Simulation summary

compound; symmetry; functional; result; experiment
fcc iron; -; r2SCAN meta-GGA; "Drude plasma frequency 7.41 eV; rms electron group velocity at EF 5.81 ×10⁵ m/s; product of resistivity and mean free path 6.40 ×10⁻¹⁶ Ω m²; transport spin polarization Pt 42 %"; Fe (Im-3m): plasma energy = 4.09 eV (Drude fit by eye to infrared optical constants)
SrMn2Si2; I4/mmm, no. 139; r2SCAN meta-GGA; "Drude plasma frequency 1.30 eV; rms electron group velocity at EF 2.39 ×10⁵ m/s; product of resistivity and mean free path 73.6 ×10⁻¹⁶ Ω m²; lowest Drude plasma frequency 1.15 eV; ħω_p (max) 1.37 eV; resistivity × MFP along the best axis 67.8 ×10⁻¹⁶ Ω m²"; -
InSn3; P2_1/m, no. 11; r2SCAN meta-GGA; "Drude plasma frequency 6.36 eV; rms electron group velocity at EF 9.71 ×10⁵ m/s; product of resistivity and mean free path 12.5 ×10⁻¹⁶ Ω m²; lowest Drude plasma frequency 5.54 eV; ħω_p (max) 7.04 eV; resistivity × MFP along the best axis 10.3 ×10⁻¹⁶ Ω m²"; -
La2MgZn6; P-3m1, no. 164; r2SCAN meta-GGA; "Drude plasma frequency 4.47 eV; rms electron group velocity at EF 4.87 ×10⁵ m/s; product of resistivity and mean free path 13.2 ×10⁻¹⁶ Ω m²; lowest Drude plasma frequency 4.43 eV; ħω_p (max) 4.53 eV; resistivity × MFP along the best axis 12.3 ×10⁻¹⁶ Ω m²"; -
Y2Ni6Ga; C2/m, no. 12; r2SCAN meta-GGA; "Drude plasma frequency 2.98 eV; rms electron group velocity at EF 3.06 ×10⁵ m/s; product of resistivity and mean free path 18.0 ×10⁻¹⁶ Ω m²; lowest Drude plasma frequency 2.63 eV; ħω_p (max) 3.45 eV; resistivity × MFP along the best axis 13.9 ×10⁻¹⁶ Ω m²"; -
CrMn2Ru; P4/mmm, no. 123; r2SCAN meta-GGA; "Drude plasma frequency 3.83 eV; rms electron group velocity at EF 4.98 ×10⁵ m/s; product of resistivity and mean free path 18.0 ×10⁻¹⁶ Ω m²; lowest Drude plasma frequency 3.63 eV; ħω_p (max) 4.20 eV; resistivity × MFP along the best axis 16.1 ×10⁻¹⁶ Ω m²"; -
Na2NiIO6; C2/m; r2SCAN meta-GGA; "Drude plasma frequency 1.58 eV; rms electron group velocity at EF 1.45 ×10⁵ m/s; product of resistivity and mean free path 29.8 ×10⁻¹⁶ Ω m²; lowest Drude plasma frequency 1.54 eV; ħω_p (max) 1.65 eV; resistivity × MFP along the best axis 28.0 ×10⁻¹⁶ Ω m²"; -
YSc2Ni; Immm; r2SCAN meta-GGA; "Drude plasma frequency 3.90 eV; rms electron group velocity at EF 3.40 ×10⁵ m/s; product of resistivity and mean free path 11.7 ×10⁻¹⁶ Ω m²; lowest Drude plasma frequency 3.44 eV; ħω_p (max) 4.40 eV; resistivity × MFP along the best axis 10.5 ×10⁻¹⁶ Ω m²"; -
Li13In3; Fd-3m, no. 227; r2SCAN meta-GGA; "Drude plasma frequency 2.35 eV; rms electron group velocity at EF 5.31 ×10⁵ m/s; product of resistivity and mean free path 51.3 ×10⁻¹⁶ Ω m²"; -
Cu7Ag; Cmmm, no. 65; r2SCAN meta-GGA; "Drude plasma frequency 8.57 eV; rms electron group velocity at EF 11.0 ×10⁵ m/s; product of resistivity and mean free path 7.53 ×10⁻¹⁶ Ω m²; lowest Drude plasma frequency 8.35 eV; ħω_p (max) 8.88 eV; resistivity × MFP along the best axis 6.79 ×10⁻¹⁶ Ω m²"; -
Y8C3OS3; R-3m, no. 166; r2SCAN meta-GGA; "Drude plasma frequency 2.87 eV; rms electron group velocity at EF 4.33 ×10⁵ m/s; product of resistivity and mean free path 28.4 ×10⁻¹⁶ Ω m²; lowest Drude plasma frequency 2.57 eV; ħω_p (max) 3.01 eV; resistivity × MFP along the best axis 25.8 ×10⁻¹⁶ Ω m²"; -
CuAl2S4; Fd-3m, no. 227; r2SCAN meta-GGA; "Drude plasma frequency 2.58 eV; rms electron group velocity at EF 2.92 ×10⁵ m/s; product of resistivity and mean free path 22.8 ×10⁻¹⁶ Ω m²"; -